Computed values

Compound; Symmetry; Case; Method; Result; expt.
CuAu-type NiPt; -; -; r²SCAN; "electronic DOS in a window of about ±0.4 eV centered on the Fermi energy 1.040 states/eV per atom; spin polarization ratio near the Fermi energy -59.35 %; highest spin moment of any atom 0.961 μ_B"; Ni0.5Pt0.5 (alloy, Fm-3m): ordered moment 0.28 μB (for Ni, magnetic diffuse neutron scattering)
B4CrTa; P6/mmm, hexagonal; Ti_{Cr} defect, 1 of 4 replaced; GGA-PBEsol; "electronic DOS in a window of about ±0.4 eV centered on the Fermi energy 0.379 states/eV per atom; spin polarization ratio near the Fermi energy 19.61 %; M_tot per cell 4.717 μ_B; highest spin moment of any atom 1.520 μ_B"; -
NTi2V2; P4/mmm, tetragonal; -; HISS; electronic DOS in a window of about ±0.4 eV centered on the Fermi energy 0.469 states/eV per atom; -
AsBi2Hf4Sb; P-3m1, trigonal; Ga_{As} defect, 1 of 4 replaced; BEEF-vdW; electronic DOS in a window of about ±0.4 eV centered on the Fermi energy 0.411 states/eV per atom; -
Ni2SrZn3; P6/mmm, hexagonal; Co_{Ni} defect, 1 of 12 replaced; HSE12s; electronic DOS in a window of about ±0.4 eV centered on the Fermi energy 0.398 states/eV per atom; -
Ta3Mn; Pm-3n; -; GGA-PBEsol; electronic DOS in a window of about ±0.4 eV centered on the Fermi energy 1.060 states/eV per atom; -
InNTi3; Cmmm, orthorhombic; -; HSE12; electronic DOS in a window of about ±0.4 eV centered on the Fermi energy 0.415 states/eV per atom; -
GaIr2Mn3Pt10; Pmm2, orthorhombic; small pair separation; r²SCAN; "electronic DOS in a window of about ±0.4 eV centered on the Fermi energy 0.664 states/eV per atom; spin polarization ratio near the Fermi energy 19.24 %; M_tot per cell 12.81 μ_B; highest spin moment of any atom 4.124 μ_B; pairwise interaction energy ΔE_int (positive = repulsive) -0.078 eV"; -
Cu2MnS4Sb; I-42m, tetragonal; neutral Va_{Sb} defect, supercell of 32 atoms; GGA-PBEsol; "electronic DOS in a window of about ±0.4 eV centered on the Fermi energy 0.369 states/eV per atom; spin polarization ratio near the Fermi energy 58.14 %; M_tot per cell 13.05 μ_B; highest spin moment of any atom 3.649 μ_B"; -
CoFe2Ni8Pt; P2/m, monoclinic; -; r²SCAN; "electronic DOS in a window of about ±0.4 eV centered on the Fermi energy 0.813 states/eV per atom; spin polarization ratio near the Fermi energy -61.30 %; highest spin moment of any atom 3.072 μ_B"; -
Cu2SiTe4; P-42m, tetragonal; Sb_{Cu} defect, 1 of 8 replaced; GGA-PBEsol; electronic DOS in a window of about ±0.4 eV centered on the Fermi energy 0.523 states/eV per atom; -
ZrInSb2; Amm2; neutral Zr-on-Sb antisite (5-fold site), 24-atom cell; BLYP; electronic DOS in a window of about ±0.4 eV centered on the Fermi energy 0.483 states/eV per atom; -